formula	symmetry	case	method	computed bandgap [eV]	measured
Sn6S2PoTe3	C2/m	+2.25% uniaxial strain along [010], other dimensions held	r2SCAN	0.0	-
Hf<sub>2</sub>WPt	P4/mmm, No. 123	-	HSE06	0.0	-
HgCdZn<sub>2</sub>TeSe<sub>3</sub>	Pm, No. 6	-	r2SCAN50	3.1	-
C<sub>34</sub>H<sub>16</sub>	P2<sub>1</sub>/c, No. 14	-2.25% equibiaxial strain in (001), other strain components zero	r2SCAN+rVV10	1.4	-
Ba<sub>3</sub>Sr<sub>3</sub>Zn<sub>2</sub>CdGa<sub>3</sub>	Imm2, No. 44	-	PBEsol	0.0	-
Cs<sub>3</sub>RbOCl<sub>2</sub>	Immm, No. 71	-	LDA	0.4	-
Sn2TiO4	P42/mbc	-1.5% uniaxial strain along [110]	DD-RSH-CAM	2.2	unstrained Sn2TiO4 (P42/mbc): band gap = 1.5 eV (powder, surface photovoltage spectroscopy)
KAgH<sub>3</sub>	I4/mmm, No. 139	-	evGW0@r2SCAN	1.1	-
CoPdNi<sub>3</sub>	Imm2, No. 44	+1.2% strain applied along the [001] axis	PBEsol	0.0	-
Cs2SrSnGeS4	Cm	-	HSE06	1.6	-
YTi<sub>3</sub>N<sub>4</sub>	P6<sub>3</sub>/mmc, No. 194	-	HSE06	0.0	-
NaNCO	Cm, No. 8	lattice fixed to that of AgNCO	r2SCAN+rVV10	4.9	-
Ba3Sc4O9	R-3	-	evGW0@r2SCAN	5.6	-
CsCaP	P4/nmm, No. 129	-	HSE06	2.4	-
FePt2Zn	Pmmm	spins parallel	AM05	0.0	-
ZrHf<sub>4</sub>Co	P4/mmm, No. 123	-2.4% strain applied along the [001] axis	PBEsol+DMFT	0.0	-
Hf<sub>3</sub>SSe<sub>2</sub>Te<sub>3</sub>	P3m1, No. 156	biaxial ε<sub>∥</sub> = -1.6%, (0001) plane	HSE06	0.0	-
In<sub>4</sub>NSb<sub>3</sub>	Pmm2, No. 25	-	HSE06	0.0	-
Mg<sub>2</sub>Hg<sub>6</sub>S<sub>5</sub>Se<sub>3</sub>	P3m1, No. 156	biaxial ε<sub>∥</sub> = -2.4%, (11-20) plane	PBEsol	0.0	-
Mg<sub>2</sub>SSe	P3m1, No. 156	-	GW (G0W0 from PBE)	4.5	-
Na2YAsO4	P2/m	-	HSE06	2.4	-
scandium disilicide (ScSi<sub>2</sub>)	Cmcm, No. 63	under +1.5% shear between [010] and [100]	LDA	0.0	-
Hf<sub>2</sub>Co<sub>3</sub>Ge	P6<sub>3</sub>/mmc, No. 194	-	PBEsol	0.0	-
GaSb<sub>5</sub>	C2/c, No. 15	6 GPa	rev-vdW-DF2	0.0	-